According to WC, GdTlSe2 (R-3m, No. 166) has a magnetic moment per atom of 1.8 μ_B/atom.
At the DFT (r2SCAN) level, W4CoAl3 (Cm, No. 8) (lattice parameters set to Ti4CoAl3 values) shows a magnetic moment per atom of 0.2 μ_B/atom.
According to DFT (LDA), MnCo2PtNi4 (P4/mmm, No. 123) has a magnetic moment per atom of 1.0 μ_B/atom.
At the DFT-PBEsol level, HfTi2Cr2N5 (R3m, No. 160) (under biaxial strain of +1.6% in the (0001) plane) shows a magnetic moment per atom of 0.5 μ_B/atom.
According to hybrid DFT (HSE06), CoSnO3 (R-3, No. 148) has a magnetic moment per atom of 0.6 μ_B/atom.
According to DFT (r2SCAN), RaMnSeO6 (P312, No. 149) (at a pressure of 6 GPa) has a magnetic moment per atom of 0.3 μ_B/atom.
According to DFT (r2SCAN), Co3PdNi4 (C2/m, No. 12) (under biaxial strain of +2% in the (100) plane, other dimensions fixed) has a magnetic moment per atom of 1.1 μ_B/atom.
According to M06-SX, Zn2CrAl3O8 (R-3m, No. 166) has a magnetic moment per atom of 0.2 μ_B/atom.
According to MGGAC, Ta2Cr2AlC3 (P63/mmc, No. 194) (under biaxial strain of +1% in the (0001) plane) has a magnetic moment per atom of 0.4 μ_B/atom.
According to HISS, SrEuPd2As2 (Imm2, No. 44) has a magnetic moment per atom of 1.2 μ_B/atom.
According to DFT-PBEsol, C15 ErAl2 has a magnetic moment per atom of 0.8 μ_B/atom. In experiments on it, the saturation moment per atom is 2.35 μB.
According to DFT-PBEsol, SrCoNi4 (P-6m2) has a magnetic moment per atom of 0.6 μ_B/atom.
According to hybrid DFT (HSE06), Mn2N (Pbcn, No. 60) (FM spin arrangement) has a magnetic moment per atom of 1.8 μ_B/atom.
At the optPBE-vdW level, MnCo5Ga6 (Cmmm, No. 65) shows a magnetic moment per atom of 0.1 μ_B/atom.
According to DFT-PBEsol, PtFe6Ni7 (P4/mmm, No. 123) (at a pressure of 1.5 GPa) has a magnetic moment per atom of 1.4 μ_B/atom.
At the PBEsol+SOC level, CoPd (Pmma, No. 51) (under biaxial strain of +1.5% in the (001) plane) shows a magnetic moment per atom of 1.1 μ_B/atom. In the lab, unstrained CoPd (alloy, Fm-3m) shows a saturation moment per atom of 1.165 μB (magnetic induction).
According to DFT-PBEsol, Fe3Pt2Co5 (P4/mmm) has a magnetic moment per atom of 1.8 μ_B/atom.
At the hybrid DFT (HSE06) level, TiVMo2O6 (R3, No. 146) (uniaxial [0001] strain of -1%) (remark: doubtful) shows a magnetic moment per atom of 0.1 μ_B/atom.
According to DFT-PBEsol, Fe2PtAl3 (P4/mmm, No. 123) has a magnetic moment per atom of 0.1 μ_B/atom.
According to PBEsol+SOC, MgMnSe2 (P-4m2, No. 115) (at a pressure of 1.5 GPa) has a magnetic moment per atom of 1.2 μ_B/atom.
According to hybrid DFT (HSE06), CeCu2Sn2 (I4/mmm, No. 139) has a magnetic moment per atom of 0.2 μ_B/atom.
According to DFT (r2SCAN), FeAu7 (Fm-3m, No. 225) has a magnetic moment per atom of 0.4 μ_B/atom.
At the DFT (r2SCAN) level, Ti5Cu6Al (Immm, No. 71) shows a magnetic moment per atom of 0.4 μ_B/atom.
At the hybrid DFT (HSE06) level, Mn5CoIn6 (Immm, No. 71) shows a magnetic moment per atom of 1.8 μ_B/atom.